Ru1 Ti4 (P-1) | hybrid DFT (HSE06) | mean density of states in a window of roughly ±0.4 eV centred on EF: 0.870 states/eV per atom
Y2Pt6P (R-3m), (10-11) surface, 14.0 Å film | hybrid DFT (HSE06) | mean density of states in a window of roughly ±0.2 eV centred on EF: 0.297 states/eV per atom
Mo1 Ni2 Zn1 (110) (P4/mmm), 11.1 Å thick film | DFT-PBEsol | surface energy per unit area: 2.48 J/m^2
Mg2Cd2STe3 (P1), As substituting for Te (next to 3 Cd and 1 Mg), 1 in 12 | rVV10 (remark: doubtful: it includes the strain energy of another functional's geometry) | substitution energy E_sub: 1.40 eV
Ba1 Fe1 O6 Te1 (11-20) (P312), 10.2 Å thick film | hybrid DFT (HSE06) | electron affinity: 5.67 eV
As1 P1 (P3m1), neutral Va_As defect, 36-atom simulation cell | rVV10 | mean density of states in a window of roughly ±0.4 eV centred on EF: 0.222 states/eV per atom
Ca1 Co2 Si2 (100) (I4/mmm), 9.6 Å thick film | HSEsol | mean density of states in a window of roughly ±0.2 eV centred on EF: 0.347 states/eV per atom
ZrCuSiAs-type LaZnAsO (P4/nmm) | SCAN+rVV10 | calculated largest energy gap near the Fermi level: 0.770 eV | calculated HOMO-LUMO gap: 0.770 eV; vs observed: band gap = 1.5 eV (tetragonal ZrCuSiAs-type, quoted from earlier work)
O4 Pb3 (Pbam), Se_O defect (4-fold site), 1/16 substitution | DFT (r2SCAN) | substitution energy E_sub: 2.19 eV
Bi4 La3 Sb1 Y2 (Imm2) | DFT-PBEsol | mean density of states in a window of roughly ±0.4 eV centred on EF: 0.207 states/eV per atom | mixing energy relative to La5Bi4Sb and Y5Bi4Sb in the Immm structure: 17.66 meV per atom
ordered Si2Se0.5S0.5 (P-1) | DFT (LDA) | calculated energy gap: 0.00 eV
Co5Ni6Cu (Cmmm) | HSEsol (remark: doubtful: the run may have ended in a false, metastable or unconverged electronic or spin state) | mean density of states in a window of roughly ±0.4 eV centred on EF: 0.348 states/eV per atom | near-EF spin polarization: -38.73 %